LiInSn4 [P4/mmm] was studied in DFT-r2SCAN, where its volume equals 26.3 Å³/atom. CdLiO [P-3m1, #164] was studied in DFT-HSE06, where its volume equals 12.8 Å³/atom. Ag3S4V [P-43m, #215] was studied in DFT-r2SCAN, where its volume equals 26.8 Å³/atom. fergusonite YNbO4 [C2/c] was studied in r2SCAN+rVV10, where its volume equals 12.2 Å³/atom. Experiment gives it a volume of 12.22 Å³/atom (diffraction). Within DFT-r2SCAN, Al5Rh [I4/mcm, #140] is found to have a volume of 16.4 Å³/atom. Within r2SCAN+rVV10, SSe2Y2 [Immm, #71] is found to have a volume of 27.4 Å³/atom. BrH3Sr2 [P-3m1, #164] was studied in DFT-r2SCAN, where its volume equals 18.1 Å³/atom. Within DFT-r2SCAN, Cl6Cs2Si [Fm-3m, #225] is found to have a volume of 30.2 Å³/atom. Within r2SCAN+rVV10, NaSe9W3 [P1, #1] is found to have a volume of 23.9 Å³/atom. BIrPt [P-3m1, #164] was studied in r2SCAN+rVV10, where its volume equals 12.1 Å³/atom. CaLaTl2 [Fm-3m, #225] was studied in DFT-PBE, where its volume equals 30.9 Å³/atom. Ca3O6Rh2 [C2/m, #12] was studied in DFT-r2SCAN, where its volume equals 13.2 Å³/atom.